Computed values

crystal; symmetry; theory; average volume per atom [Å³ per atom]; lab value
Ge9SnSi2; Cm; PET-OMat-S (machine-learned potential); 24; -
orthorhombic Mn2NiPd3Ge3; Amm2; AM05; 14; -
alpha-Ga2O3; R-3c; r2SCAN; 10; Ga2O3 (C2/m): volume 10.44 Å³/atom (273 K, diffraction)
Ga5AlP2NAs3; Pm; PET-MAD-S 1.6 (machine-learned potential); 20; -
V2CAs; P63/mmc; PBEsol; 12; -
tetragonal Cu2Ga2SeS3; I4/mmm; PBEsol; 16; -
orthorhombic Cu6SbAsSe8; Amm2; r2SCAN; 22; -
GeC2N4; Pn-3m; WC; 23; -
tetragonal ScNi2Si2; I4/mmm; PET-OMat-S (machine-learned potential); 14; -
trigonal Ir2AlSi2; P-3m1; PBEsol; 15; -
TiWN2; Imm2; r2SCAN; 10; -
vacancy-ordered double perovskite Cs2SnBr6; Fm-3m; PET-OMat-S (machine-learned potential); 40; -
wurtzite AlAs; P63mc; PET-OMat-S (machine-learned potential); 24; AlAs (F-43m): volume 22.67 Å³/atom (diffraction)
monoclinic Li2GaAlO4; C2/m; PBEsol; 8; -
tetragonal BaFeCoAs2; I-4m2; MACE-MPA-0 (machine-learned potential); 20; -
tetragonal NbP; I4_1md; PET-OMat-S+D3(BJ) (machine-learned potential); 16; -
hexagonal Mn4Sb3As; P-6m2; PET-OMat-S (machine-learned potential); 19; -
orthorhombic KRb3Ni2O4; Amm2; SevenNet-0+D3(BJ) (machine-learned potential); 22; -
rock-salt InN; Fm-3m; PBE; 13; InN (P63mc): volume 15.39 Å³/atom (diffraction)
Bi2InSbTe6; Pm; PBE+D3; 34; -
monoclinic TiVGeSi3; C2; PBEsol; 14; -
ScTaO4; I-4m2; AM05; 13; -
monoclinic InGa2AlSb4; Pm; PBE; 32; -
monoclinic Ga3PAs2; Cm; LDA; 22; -